Simulation summary

Within DFT (PBEsol), ordered HgSe0.5Te0.5 (P-4m2, tetragonal) (remark: without LO-TO splitting) is found to have a highest-frequency Γ mode without LO–TO splitting of 149 cm⁻¹.
Within DFT (PBEsol), AlAs is found to have a bulk modulus B of 72 GPa. In experiments on it, the bulk modulus is 77 GPa (zincblende).
Ba-I (-1.2% uniaxial strain along [111]) was studied in PET-MAD-S 1.6 (machine-learned potential), where its mean atomic volume equals 62.3 Å³ per atom. In the lab, unstrained Ba (Im-3m) shows a volume of 62.50 Å³/atom (5 K, diffraction).
Within PBEsol+D3(BJ), rock-salt CaS (Fm-3m) is found to have a CBM effective mass of 0.37 m₀.